Simulation summary

MACE-MPA-0 (machine-learned potential) gives MnAgIn2SeS3 (Cm) a bulk modulus of 44 GPa. PBEsol predicts that Y2ScRh3 (Cmmm) has a bulk modulus of 130 GPa. rVV10 gives GeSeTe (C2/m, No. 12) a bulk modulus of 29 GPa. PBEsol predicts that Ag2TlAlS4 (I-4) has a bulk modulus of 65 GPa. PBEsol gives TaRh (P4/mmm, No. 123) a bulk modulus of 262 GPa. r2SCAN gives Pd2NiPt3Si4 (Amm2, No. 38) a bulk modulus of 197 GPa. PBEsol predicts that InAl2GaP3Sb (Pm) has a bulk modulus of 69 GPa. MACE-MPA-0+D3(BJ) (machine-learned potential) predicts that RbCdInI6 (P312, No. 149) (remark: doubtful: it relaxed to a cell whose proportions differ from the given one's by over 8%) has a bulk modulus of 14 GPa. PET-OMat-S (machine-learned potential) gives Pt3PdNi4 (P4mm, No. 99) a bulk modulus of 205 GPa. PBEsol gives Fe3NiN (Pm-3m) a bulk modulus of 153 GPa. HSE06 predicts that Al3Ga3P5As (P1, No. 1) has a bulk modulus of 87 GPa. rigid-ion Morse (force field) gives Mg2GeO4 (P-3m1) a bulk modulus of 108 GPa. As measured, Mg2GeO4 (Pnma) has a bulk modulus of 120 GPa (Brillouin spectroscopy).